Simulation summary

Within SG4, NiRh₂Cu₅ in Pmmm, orthorhombic is found to have an atomic volume of 11.9 Å3/atom.

Within BEEF-vdW, HfZrNi₂Au in Cmmm, orthorhombic is found to have an atomic volume of 16.6 Å3/atom.

KGaSe₂ in I-42d, tetragonal was studied in DFT-r2SCAN, where its atomic volume equals 28.8 Å3/atom.

Within PET-OMAD-S (machine-learned potential), Ga2Al5P7 in R3m is found to have an atomic volume of 20.4 Å3/atom.

Within DFT-PBEsol, AgAuIn₂Te₄ in I-42m, tetragonal is found to have an atomic volume of 32.8 Å3/atom.

Within SevenNet-0 (machine-learned potential), Nb₅Mo₃ in P4/mmm, tetragonal (at 10 GPa) is found to have an atomic volume of 16.7 Å3/atom.

Cd₃ZnSeTe₃ in P3m1, trigonal was studied in Stillinger-Weber (force field), where its atomic volume equals 30.9 Å3/atom.

Within BEEF-vdW, LaCu₅ in F-43m, cubic is found to have an atomic volume of 16.2 Å3/atom.

FeNi₂ in P-3m1, trigonal was studied in MACE-MPA-0 (machine-learned potential), where its atomic volume equals 11.3 Å3/atom.

Hf₄MgC₂As in P-6m2, hexagonal was studied in DFT-r2SCAN, where its atomic volume equals 17.0 Å3/atom.

Bi3GaS3Te3 in Pm (+1.2% biaxial strain in the (001) plane) was studied in r2SCAN+rVV10, where its atomic volume equals 30.1 Å3/atom.

HfTaAg in P4/nmm, tetragonal was studied in DFT-r2SCAN, where its atomic volume equals 18.8 Å3/atom.

Ba4AsTe3 in Pm-3m was studied in DFT-PBEsol, where its atomic volume equals 40.4 Å3/atom.

BaSrRu₂O₆ in Imm2, orthorhombic (-0.75% uniaxial strain along [001]) was studied in DFT-r2SCAN, where its atomic volume equals 12.6 Å3/atom.

Pb₃SeTe₂ in P-3m1, trigonal was studied in DFT-r2SCAN, where its atomic volume equals 33.0 Å3/atom.

Hf₄MoWPb₂ in P4/mmm, tetragonal (+1% biaxial strain in the (100) plane) was studied in DFT-r2SCAN, where its atomic volume equals 20.5 Å3/atom.

Within MACE-MPA-0 (machine-learned potential), Rh₇Ag in Fm-3m, cubic is found to have an atomic volume of 14.5 Å3/atom.

Within CHGNet 0.3.0+D3(BJ) (machine-learned potential), C₈H₂₂N₂O₂₀ in P-1, triclinic (at 3 GPa) is found to have an atomic volume of 7.5 Å3/atom. Experiment gives C8H22N2O20 (P-1) at ambient pressure a volume of 9.01 Å³/atom (298 K, diffraction).

In₄Ga₃P₃As₄ in R3m, rhombohedral (at 4.5 GPa) was studied in PET-OMat-S (machine-learned potential), where its atomic volume equals 24.1 Å3/atom.

Within DFT-PBEsol, Fe₂ZnAl in I4/mmm, tetragonal (spins alternating (110) planes) is found to have an atomic volume of 12.0 Å3/atom.

TaNbMn₂Ni₄ in P4/mmm, tetragonal (+1% uniaxial strain along [001]) was studied in MACE-MPA-0 (machine-learned potential), where its atomic volume equals 12.9 Å3/atom.

Within PET-OMAD-S (machine-learned potential), Co₂AlSn₂ in P-3m1, trigonal (+1% biaxial strain in the (10-10) plane) is found to have an atomic volume of 15.9 Å3/atom.

Within DFT-r2SCAN, copper germanium selenide in Cm, monoclinic is found to have an atomic volume of 21.8 Å3/atom. When Cu2GeSe3 (Cc) is measured, the volume is 21.48 Å³/atom (293 K, diffraction).

L12 Pt3Ag in Pm-3m (+0.5% uniaxial strain along [110]) was studied in EAM (force field), where its atomic volume equals 15.1 Å3/atom. As measured, unstrained Pt3Ag (Pm-3m) has a volume of 14.83 Å³/atom (diffraction).

Mn₃Ge in P6₃/mmc, hexagonal (at 4 GPa) was studied in DFT-PBEsol, where its atomic volume equals 11.3 Å3/atom.

Ba₅AuZn₄ in P4/mmm, tetragonal was studied in PET-MAD-S 1.6 (machine-learned potential), where its atomic volume equals 33.2 Å3/atom.

Within r2SCAN+D3(BJ), CS2 in Pnma is found to have an atomic volume of 26.0 Å3/atom.

Within PET-OMat-S (machine-learned potential), LuMoO₄ in C2/c, monoclinic is found to have an atomic volume of 11.9 Å3/atom.

2H-SiGe was studied in DFT-r2SCAN, where its atomic volume equals 21.3 Å3/atom.

Ag₃Mn₃VS₈ in R-3m, rhombohedral (+1.5% biaxial strain in the (0001) plane) was studied in SevenNet-l3i5 (machine-learned potential), where its atomic volume equals 19.0 Å3/atom.

Within PET-MAD-S 1.6 (machine-learned potential), TlKIn₂O₂ in Cm, monoclinic (at 2 GPa) is found to have an atomic volume of 21.0 Å3/atom.

Within DFT-r2SCAN, Ag₂SbOF₅ in Imm2, orthorhombic (remark: doubtful: two programs disagree under PBEsol) is found to have an atomic volume of 18.7 Å3/atom.